{"compound": "HgMgSe4Zn2", "space_group": "I-42m", "method": "HSE06", "hole mass (harmonic mean over directions) [m_e]": 0.331, "shear modulus (Hill average) [GPa]": 21.79, "Young's modulus (Hill average) [GPa]": 57.78, "elastic constant C11 [GPa]": 71.59, "elastic constant C12 [GPa]": 45.77, "elastic constant C13 [GPa]": 46.68}
{"compound": "AlCuTiZn", "space_group": "F-43m", "method": "HSE03+SOC", "density of states within about 0.2 eV of the Fermi level [states/eV per atom]": 0.385, "mean Fermi velocity [10⁵ m/s]": 4.396}
{"compound": "InPt2W", "space_group": "P4/mmm", "method": "HSE06", "remark": "doubtful", "mean Fermi velocity [10⁵ m/s]": 5.896}
{"compound": "BaAsF", "space_group": "Cmcm", "system": "-1% biaxial strain in the (001) plane", "method": "HSE06", "remark": "doubtful", "density of states within about 0.2 eV of the Fermi level [states/eV per atom]": 0.153}
{"compound": "Cd3Nb2O8", "space_group": "C2/m", "method": "PBEsol", "bulk modulus [GPa]": 106}
{"compound": "BaLu2S4", "space_group": "Fd-3m", "method": "r2SCAN", "volume [Å³/atom]": 28.6, "experimental value": "BaLu2S4 (Pnma): volume 24.44 Å³/atom (293 K, diffraction)"}
{"compound": "CsKMg4P4Rb2", "space_group": "I4mm", "system": "-1% equibiaxial strain in (100)", "method": "MACE-MPA-0+D3(BJ) (machine-learned potential)", "volume [Å³/atom]": 25.1}
{"compound": "VS2", "space_group": "R3m", "system": "-3.6% uniaxial strain along [1-100], other dimensions held", "method": "HSE06+D3(BJ)", "remark": "without LO-TO splitting", "top optical phonon [cm-1]": 497, "experimental value": "unstrained VS2 (P-3m1): highest zone-centre phonon 390 cm⁻¹ (powder, 5 K, far-infrared absorption in a CsI pellet)"}
{"compound": "BaO4Sr", "space_group": "C2/m", "method": "r2SCAN", "mean distance from the Ba site to its 8 nearest neighbours [Å]": 2.744}
{"compound": "AlMg", "space_group": "Pmmm", "method": "HSE12", "density of states within about 0.4 eV of the Fermi level [states/eV per atom]": 0.318}
{"compound": "Cu5SbY", "space_group": "P4/mmm", "system": "constrained to the YPd5Sb lattice", "method": "r2SCAN", "density of states within about 0.2 eV of the Fermi level [states/eV per atom]": 0.492}
{"compound": "SiO2", "space_group": "I-42d", "system": "+1% uniaxial strain along [110]", "method": "r2SCAN", "mean transverse strain [%]": 0.004}